First-principles data

crystal  space group  case  measured  method  remark  result
tetragonal ZrMoN2  P4/mmm, tetragonal  -  -  revTPSS  -  density of states within about 0.2 eV of the Fermi level 0.644 states/eV per atom; mean Fermi velocity 5.014 10⁵ m/s
InSn  P63/mmc  -  -  MS2  -  density of states within about 0.2 eV of the Fermi level 0.516 states/eV per atom
orthorhombic Mn5FeSn2  Amm2, orthorhombic  -  -  LDA (VWN)  -  density of states within about 0.2 eV of the Fermi level 1.100 states/eV per atom; spin polarisation near the Fermi level -45.67 %; largest spin moment on one atom 3.067 μB
tetragonal CaMoTe2Cl  I-4m2, tetragonal  -  -  DFT (LDA)  -  density of states within about 0.2 eV of the Fermi level 0.792 states/eV per atom
hcp Ni  -  -  Ni (Fm-3m): ordered moment 0.6 μB (for Ni, reduced to saturation at 0 K)  DFT-PBEsol  -  density of states within about 0.2 eV of the Fermi level 2.065 states/eV per atom; spin polarisation near the Fermi level -83.09 %; largest spin moment on one atom 0.670 μB
TiWGe  P-62m  -  -  DFT-PBE  -  density of states within about 0.2 eV of the Fermi level 0.880 states/eV per atom
tetragonal TaCo2Al  P4/mmm, tetragonal  -  -  DFT-r2SCAN  -  density of states within about 0.2 eV of the Fermi level 0.663 states/eV per atom; mean Fermi velocity 3.970 10⁵ m/s
hexagonal Nb4P2O  P-6m2, hexagonal  under 4 GPa pressure  -  DFT-PBEsol  -  density of states within about 0.2 eV of the Fermi level 0.468 states/eV per atom
trigonal GaAl  P-3m1, trigonal  (0001) in-plane biaxial strain of +3.6%  -  BLYP  -  density of states within about 0.2 eV of the Fermi level 0.384 states/eV per atom
TaPtS4  P2/m  -  -  DFT-PBE  -  density of states within about 0.2 eV of the Fermi level 0.557 states/eV per atom
fcc LaH3  -  -  -  DFT-PBE  doubtful  density of states within about 0.2 eV of the Fermi level 0.023 states/eV per atom
B19 TiPd  -  -  -  revPBE  -  density of states within about 0.2 eV of the Fermi level 1.203 states/eV per atom; mean Fermi velocity 2.853 10⁵ m/s
monoclinic HfNb2TiC4  C2/m, monoclinic  -  -  DFT-r2SCAN  -  density of states within about 0.2 eV of the Fermi level 0.309 states/eV per atom
tetragonal NaPd3  I4/mmm, tetragonal  +3% biaxial (001) strain at constant perpendicular cell length  -  DFT-PBE  -  density of states within about 0.2 eV of the Fermi level 1.248 states/eV per atom; mean Fermi velocity 1.934 10⁵ m/s
tetragonal Sn3Ge2  P4/mbm, tetragonal  under uniaxial strain of +1% in the [110] direction  -  AM05  -  density of states within about 0.2 eV of the Fermi level 0.471 states/eV per atom
MnP-type PtSi  -  -  -  DFT-r2SCAN  -  density of states within about 0.2 eV of the Fermi level 0.210 states/eV per atom
orthorhombic Cr2OTeCl2  Pmm2, orthorhombic  using the Cr2OTeBr2 cell parameters  -  DFT-PBE  -  density of states within about 0.2 eV of the Fermi level 0.559 states/eV per atom; spin polarisation near the Fermi level 91.74 %; largest spin moment on one atom 4.062 μB
orthorhombic PtSb4  Ccce, orthorhombic  -  -  MS2  -  density of states within about 0.2 eV of the Fermi level 0.580 states/eV per atom
trigonal CoPtNi  P3m1, trigonal  -  -  PW91  -  density of states within about 0.2 eV of the Fermi level 1.145 states/eV per atom; mean Fermi velocity 3.348 10⁵ m/s; spin polarisation near the Fermi level -69.66 %; largest spin moment on one atom 1.855 μB
monoclinic Ir4SiGe3  Cm, monoclinic  -  -  PBE+rVV10L  -  density of states within about 0.2 eV of the Fermi level 0.284 states/eV per atom
monoclinic Cu3Al4  C2/m, monoclinic  using the Ni3Al4 cell parameters  -  DFT (LDA)  -  density of states within about 0.2 eV of the Fermi level 0.330 states/eV per atom
NbMoCu6  P-6m2  at 2 GPa  -  DFT-PBEsol  -  density of states within about 0.2 eV of the Fermi level 0.877 states/eV per atom
monoclinic Ga4AsSb2P  Pm, monoclinic  using the In4AsSb2P cell parameters  -  PBEsol+D3(BJ)  doubtful  density of states within about 0.2 eV of the Fermi level 0.076 states/eV per atom
cubic MoLi7  Fm-3m, cubic  -  -  DFT-PBEsol  -  density of states within about 0.2 eV of the Fermi level 0.484 states/eV per atom; spin polarisation near the Fermi level -13.32 %; largest spin moment on one atom 2.609 μB